DFT results

* Ba₂IrO₄ (I4/mmm), uniaxial strain ε = -0.5% along [110]: DFT (PBEsol) calculated bandgap energy 0.00 eV; vs measured: Ba2IrO4 (I4/mmm): band gap 0.11 eV (film, 295 K, optical absorption edge)
* LiTaN₂ (I-42d), at the lattice parameters of LiVN₂: DSH calculated bandgap energy 3.44 eV
* LaTaO4 (Cmc21), +2% uniaxial strain along [010]: CAM-B3LYP calculated bandgap energy 8.13 eV
* B₃PAsSb (Cm), +1.6% uniaxial deformation along [100], cell otherwise fixed: DD-RSH-CAM calculated bandgap energy 1.16 eV
* InGa₂P₂As (I-4m2), at p = 1 GPa: GW (G₀W₀@r²SCAN) calculated bandgap energy 1.76 eV
* MgScIrPb (F-43m), at the lattice parameters of MgScIrSn: DFT (LDA) calculated bandgap energy 0.42 eV
* Rb₂TaSBr₅ (I4mm): WC calculated bandgap energy 1.72 eV
* Al₆WO₁₂ (R-3), at p = 4 GPa: hybrid DFT (HSE06) calculated bandgap energy 4.24 eV
* ordered BaS₀.₂₅Se₀.₇₅ (Cmmm), biaxially strained by -1.2% in the (100) plane: DFT (PBEsol) calculated bandgap energy 1.81 eV
* Ge₅SnS₅Te (P3m1): DFT (r2SCAN) (remark: doubtful: it relaxed to a cell whose proportions differ from the given one's by over 8%) calculated bandgap energy 0.00 eV
* Ti2VMoN2 (Imm2), -3% uniaxial strain along [001], other dimensions held: r²SCAN+rVV10 calculated bandgap energy 0.00 eV
* cubic BaMoO₃, uniaxial strain ε = +0.5% along [001]: hybrid DFT (HSE06) calculated bandgap energy 0.00 eV